CaY3Zr2N6 (C2/m) was studied in DFT-PBEsol, where its bulk elastic modulus equals 187 GPa.
Within DFT-r2SCAN, a La atom occupying a Sc lattice site (La_{Sc}) in K2ScRuO6 (Fm-3m) (site fraction 1/4) is found to have a N(E) within ~0.4 eV of E_F of 0.421 states/eV per atom.
In the lab, Fe2AlB2 (Cmmm) shows a volume of 9.28 Å³/atom (diffraction). Fe2AlB2 (Cmmm) was studied in MACE-MPA-0 (machine-learned potential), where its cell volume per atom equals 8.6 Å³/atom.
Within optB88-vdW, the (11-20) CaLa2Ir surface (R-3m) (4.1 Å thick) (remark: doubtful: it includes the strain energy of another functional's geometry) is found to have a surface energy σ of 1.06 J/m2.